First-principles data

crystal  symmetry  method  result  measured
calcium metal (Ca)  I4/mmm  r²SCAN  mean atomic volume 43.3 Å^3/atom  Ca (Fm-3m): volume 43.34 Å³/atom (diffraction)
mercury(II) iodide (HgI2)  Pa-3  r2SCAN+D4  magnetic moment 0.00 Bohr magnetons per atom  -
Al(OH)2F·H2O  Cmc2_1  r2SCAN+rVV10  magnetic moment 0.00 Bohr magnetons per atom  -
ThGeTe4  Cmc2_1  HSE06  calculated lowest direct bandgap 1.22 eV  -
lithium orthoantimonate (Li3SbO4)  C2/c  HSE06  calculated band gap Eg 4.96 eV  -
RbScI3  P6_3/mmc  r2SCAN+rVV10  magnetic moment 0.00 Bohr magnetons per atom  -
lanthanum gallium oxide (LaGaO3)  Imma  HSE06  calculated band gap Eg 5.20 eV  LaGaO3 (Pnma): band gap 4.4 eV
Rb3Co2O5  P1  r2SCAN+U  E_f -1.35 eV/atom  -
Ra2CdAs2  Cmc2_1  r2SCAN+rVV10  shear modulus of elasticity 20 GPa; Young's modulus 51 GPa  -
LiNiF3  R-3  r2SCAN+U  ρ_calc 4.00 g/cm3; E_hull (compound itself excluded from the hull) 20 meV/atom  -
Nb2Ni6Be9Ga2  R-3m  r²SCAN  magnetic moment 0.02 Bohr magnetons per atom  -
CePt3Si  P4mm  r²SCAN  mean atomic volume 18.3 Å^3/atom  -